Relaxed structures from a DFT study of 2H-MoTe2 (P63/mmc) with Br on 1% of the Te sites (2.6×10²⁰ cm⁻³); bulk layered crystal, periodic array of neutral dopants, at the undoped r2SCAN+rVV10 lattice

They can include metastable forms, forms that only their symmetry keeps from distorting, and reference structures, such as a clean host or a free molecule. Many lattices were held, and may come from another functional.

A doped cell (1 Br, 50 Mo and 99 Te atoms, net moment 1 μB), relaxed in r2SCAN+rVV10 on the undoped crystal's lattice:
150
Lattice="0 0 -14.1809 8.8555 -15.3382 0 -8.8555 -15.3382 0" pbc="T T T"
Te 0 -26.584 -12.431
Te -1.771 -23.518 -12.427
Te 1.77 -23.52 -12.431
Te -3.543 -20.452 -12.43
Te 0 -20.452 -12.43
Te 3.541 -20.452 -12.43
Te -5.313 -17.384 -12.427
Te -1.772 -17.383 -12.43
Te 1.771 -17.383 -12.431
Te 5.313 -17.383 -12.429
Te -7.082 -14.317 -12.431
Te -3.544 -14.316 -12.431
Te -0.001 -14.316 -12.43
Te 3.542 -14.316 -12.429
Te 7.084 -14.316 -12.433
Te -5.316 -11.249 -12.428
Te -1.772 -11.249 -12.43
Te 1.77 -11.249 -12.431
Te 5.313 -11.249 -12.428
Te -3.544 -8.181 -12.43
Te -0.001 -8.181 -12.431
Te 3.541 -8.181 -12.431
Te -1.772 -5.113 -12.431
Te 1.77 -5.113 -12.431
Te -0.001 -2.045 -12.428
Mo -0.001 -28.632 -10.64
Mo -1.77 -25.565 -10.631
Mo 1.769 -25.563 -10.631
Mo -3.544 -22.497 -10.633
Mo 0.001 -22.496 -10.632
Mo 3.54 -22.497 -10.633
Mo -5.315 -19.43 -10.633
Mo -1.772 -19.429 -10.634
Mo 1.77 -19.428 -10.634
Mo 5.314 -19.429 -10.633
Mo -7.086 -16.359 -10.631
Mo -3.542 -16.359 -10.632
Mo 0 -16.362 -10.634
Mo 3.541 -16.362 -10.633
Mo 7.084 -16.358 -10.632
Mo -5.314 -13.296 -10.631
Mo -1.773 -13.294 -10.633
Mo 1.771 -13.293 -10.633
Mo 5.315 -13.295 -10.632
Mo -3.543 -10.226 -10.633
Mo -0.001 -10.227 -10.634
Mo 3.54 -10.226 -10.633
Mo -1.772 -7.158 -10.634
Mo 1.77 -7.159 -10.634
Mo -0.001 -4.092 -10.633
Te 0 -26.592 -8.835
Te -1.772 -23.518 -8.837
Te 1.77 -23.519 -8.833
Te -3.543 -20.451 -8.837
Te 0 -20.451 -8.837
Te 3.541 -20.451 -8.837
Te -5.313 -17.384 -8.837
Te -1.771 -17.384 -8.837
Te 1.77 -17.384 -8.836
Te 5.313 -17.383 -8.837
Te -7.09 -14.313 -8.835
Te -3.543 -14.316 -8.833
Te -0.001 -14.316 -8.837
Te 3.542 -14.316 -8.837
Te 7.09 -14.312 -8.836
Te -5.315 -11.249 -8.836
Te -1.771 -11.249 -8.837
Te 1.77 -11.248 -8.836
Te 5.312 -11.249 -8.837
Te -3.543 -8.18 -8.837
Te -0.001 -8.181 -8.838
Te 3.54 -8.181 -8.837
Te -1.772 -5.114 -8.836
Te 1.77 -5.114 -8.837
Te -0.002 -2.046 -8.837
Te -1.8 -25.547 -5.382
Te -7.084 -16.395 -5.382
Te -3.534 -10.221 -5.357
Te 1.76 -25.564 -5.321
Te -3.55 -22.491 -5.345
Te -0.008 -22.494 -5.346
Te 3.543 -22.495 -5.341
Te -5.313 -19.437 -5.345
Te -1.772 -19.429 -5.349
Te 1.77 -19.43 -5.344
Te 5.314 -19.427 -5.348
Te -3.545 -16.369 -5.346
Te -0.002 -16.361 -5.344
Te 3.544 -16.36 -5.345
Te 7.095 -16.346 -5.345
Te -5.319 -13.302 -5.321
Te -1.77 -13.293 -5.341
Te 1.772 -13.294 -5.348
Te 5.331 -13.291 -5.345
Te 0 -10.226 -5.34
Te 3.545 -10.231 -5.335
Te -1.771 -7.157 -5.34
Te 1.768 -7.16 -5.346
Te -0.003 -4.085 -5.335
Br 0.029 -28.614 -5.186
Mo -1.786 -23.528 -3.553
Mo 1.762 -23.506 -3.551
Mo -5.329 -17.392 -3.553
Mo 5.324 -17.378 -3.554
Mo -3.536 -14.33 -3.551
Mo 3.552 -14.309 -3.554
Mo -0.085 -26.515 -3.537
Mo -3.539 -20.449 -3.548
Mo -0.007 -20.45 -3.548
Mo 3.545 -20.445 -3.547
Mo -1.773 -17.39 -3.548
Mo 1.771 -17.383 -3.549
Mo -7.065 -14.425 -3.537
Mo 0.006 -14.316 -3.547
Mo 7.106 -14.303 -3.549
Mo 1.77 -11.256 -3.546
Mo -5.281 -11.229 -3.547
Mo -1.777 -11.241 -3.546
Mo 5.336 -11.249 -3.546
Mo -3.539 -8.189 -3.546
Mo 0.003 -8.179 -3.545
Mo 3.538 -8.177 -3.546
Mo -1.778 -5.11 -3.546
Mo 1.772 -5.118 -3.546
Mo 0.011 -2.025 -3.546
Te 0.041 -28.607 -1.756
Te 1.765 -25.564 -1.766
Te -3.546 -22.492 -1.752
Te -0.008 -22.496 -1.754
Te 3.539 -22.496 -1.754
Te -5.312 -19.434 -1.752
Te 1.769 -19.429 -1.753
Te -3.546 -16.368 -1.754
Te -0.001 -16.362 -1.753
Te 3.548 -16.358 -1.759
Te 7.089 -16.338 -1.756
Te -5.317 -13.298 -1.766
Te -1.773 -13.296 -1.754
Te 5.335 -13.301 -1.756
Te 0 -10.227 -1.75
Te 3.544 -10.23 -1.756
Te -1.773 -7.157 -1.75
Te -0.003 -4.087 -1.756
Te -1.791 -25.538 -1.715
Te -1.771 -19.429 -1.747
Te 5.313 -19.421 -1.749
Te -7.073 -16.391 -1.715
Te 1.778 -13.298 -1.749
Te -3.534 -10.221 -1.735
Te 1.769 -7.159 -1.745

A doped cell (1 Br, 50 Mo and 99 Te atoms), relaxed in r2SCAN+rVV10 on the undoped crystal's lattice:
150
Lattice="0 0 -14.1809 8.8555 -15.3382 0 -8.8555 -15.3382 0" pbc="T T T"
Te 0 -26.585 -12.432
Te -1.771 -23.519 -12.428
Te 1.771 -23.519 -12.428
Te -3.543 -20.451 -12.43
Te 0 -20.451 -12.432
Te 3.543 -20.451 -12.43
Te -5.314 -17.383 -12.428
Te -1.771 -17.383 -12.432
Te 1.771 -17.383 -12.432
Te 5.314 -17.383 -12.428
Te -7.083 -14.316 -12.432
Te -3.543 -14.315 -12.428
Te 0 -14.315 -12.43
Te 3.543 -14.315 -12.428
Te 7.083 -14.316 -12.432
Te -5.315 -11.249 -12.429
Te -1.772 -11.248 -12.431
Te 1.772 -11.248 -12.431
Te 5.315 -11.249 -12.429
Te -3.542 -8.181 -12.431
Te 0 -8.18 -12.433
Te 3.542 -8.181 -12.431
Te -1.771 -5.112 -12.431
Te 1.771 -5.112 -12.431
Te 0 -2.044 -12.429
Mo 0 -28.631 -10.639
Mo -1.769 -25.566 -10.631
Mo 1.769 -25.566 -10.631
Mo -3.543 -22.497 -10.633
Mo 0 -22.495 -10.632
Mo 3.543 -22.497 -10.633
Mo -5.314 -19.429 -10.633
Mo -1.771 -19.428 -10.634
Mo 1.771 -19.428 -10.634
Mo 5.314 -19.429 -10.633
Mo -7.086 -16.358 -10.631
Mo -3.541 -16.361 -10.632
Mo 0 -16.361 -10.634
Mo 3.541 -16.361 -10.632
Mo 7.086 -16.358 -10.631
Mo -5.317 -13.294 -10.631
Mo -1.771 -13.292 -10.633
Mo 1.771 -13.292 -10.633
Mo 5.317 -13.294 -10.631
Mo -3.543 -10.226 -10.633
Mo 0 -10.224 -10.634
Mo 3.543 -10.226 -10.633
Mo -1.77 -7.158 -10.634
Mo 1.77 -7.158 -10.634
Mo 0 -4.09 -10.633
Te 0 -26.593 -8.834
Te -1.771 -23.519 -8.836
Te 1.771 -23.519 -8.836
Te -3.542 -20.451 -8.837
Te 3.542 -20.451 -8.837
Te 0 -20.449 -8.837
Te -5.314 -17.383 -8.836
Te -1.77 -17.384 -8.837
Te 1.77 -17.384 -8.837
Te 5.314 -17.383 -8.836
Te -7.09 -14.312 -8.834
Te -3.543 -14.315 -8.836
Te 0 -14.316 -8.837
Te 3.543 -14.315 -8.836
Te 7.09 -14.312 -8.834
Te -5.314 -11.248 -8.835
Te -1.771 -11.247 -8.836
Te 1.771 -11.247 -8.836
Te 5.314 -11.248 -8.835
Te -3.541 -8.181 -8.836
Te 0 -8.18 -8.836
Te 3.541 -8.181 -8.836
Te -1.77 -5.114 -8.836
Te 1.77 -5.114 -8.836
Te 0 -2.044 -8.835
Te 0 -22.492 -5.352
Te -3.538 -16.363 -5.352
Te 3.538 -16.363 -5.352
Te -1.763 -25.569 -5.346
Te 1.763 -25.569 -5.346
Te -3.543 -22.495 -5.346
Te 3.543 -22.495 -5.346
Te -5.313 -19.43 -5.346
Te -1.77 -19.428 -5.35
Te 1.77 -19.428 -5.35
Te 5.313 -19.43 -5.346
Te -7.085 -16.351 -5.346
Te 0 -16.362 -5.35
Te 7.085 -16.351 -5.346
Te -5.322 -13.298 -5.346
Te -1.77 -13.293 -5.346
Te 1.77 -13.293 -5.346
Te 5.322 -13.298 -5.346
Te -3.553 -10.232 -5.339
Te 0 -10.225 -5.342
Te 3.553 -10.232 -5.339
Te -1.771 -7.158 -5.342
Te 1.771 -7.158 -5.342
Te 0 -4.077 -5.339
Br 0 -28.631 -5.209
Mo -1.766 -23.521 -3.554
Mo 1.766 -23.521 -3.554
Mo 0 -20.449 -3.55
Mo -5.313 -17.378 -3.554
Mo -1.77 -17.384 -3.55
Mo 1.77 -17.384 -3.55
Mo 5.313 -17.378 -3.554
Mo -3.547 -14.319 -3.554
Mo 3.547 -14.319 -3.554
Mo 0 -26.607 -3.544
Mo -3.538 -20.448 -3.549
Mo 3.538 -20.448 -3.549
Mo -7.103 -14.305 -3.544
Mo 0 -14.321 -3.549
Mo 7.103 -14.305 -3.544
Mo -5.336 -11.261 -3.543
Mo -1.774 -11.251 -3.546
Mo 1.774 -11.251 -3.546
Mo 5.336 -11.261 -3.543
Mo -3.546 -8.181 -3.546
Mo 0 -8.18 -3.544
Mo 3.546 -8.181 -3.546
Mo -1.773 -5.109 -3.546
Mo 1.773 -5.109 -3.546
Mo 0 -2.019 -3.543
Te -1.754 -25.564 -1.751
Te 1.754 -25.564 -1.751
Te -3.537 -22.496 -1.752
Te 0 -22.494 -1.753
Te 3.537 -22.496 -1.752
Te -5.311 -19.424 -1.752
Te 5.311 -19.424 -1.752
Te -3.541 -16.362 -1.753
Te 3.541 -16.362 -1.753
Te -7.076 -16.346 -1.751
Te 7.076 -16.346 -1.751
Te -5.322 -13.308 -1.751
Te -1.773 -13.298 -1.752
Te 1.773 -13.298 -1.752
Te 5.322 -13.308 -1.751
Te -3.55 -10.23 -1.752
Te 3.55 -10.23 -1.752
Te 0 -4.081 -1.752
Te 0 -28.631 -1.716
Te -1.769 -19.427 -1.749
Te 1.769 -19.427 -1.749
Te 0 -16.364 -1.749
Te 0 -10.228 -1.748
Te -1.773 -7.157 -1.748
Te 1.773 -7.157 -1.748
